Calculated properties

Calculations on ordered Ge0.5Si0.5O2 (space group P21) (-1.5% biaxial strain parallel to (001), zero out-of-plane strain) with rVV10 yield a theoretical energy gap of 3.98 eV.
With WC, we obtain for CaSnPbCl6 (space group P312) a theoretical energy gap of 2.87 eV.
Experimentally, TaSiAs (P4/nmm) has a = 3.499, c = 7.857 Å (diffraction). With DFT (PBEsol), we obtain for TaSiAs (space group P4/nmm) a ρ_calc of 9.917 g cm⁻³, a mean NN distance of 2.596 Å, a lattice constant a of 3.480 Å, a c-axis lattice parameter of 7.853 Å and a mean distance d_avg of the 9 nearest atoms from the Ta site of 2.679 Å.
Experiment gives unstrained SnSe (orthorhombic GeS type, Pnma) a band gap of 0.9 eV. With DFT-LDA, we obtain for beta-tin selenide (space group Cmcm) (-1.5% (010) biaxial strain) a theoretical energy gap of 0.00 eV.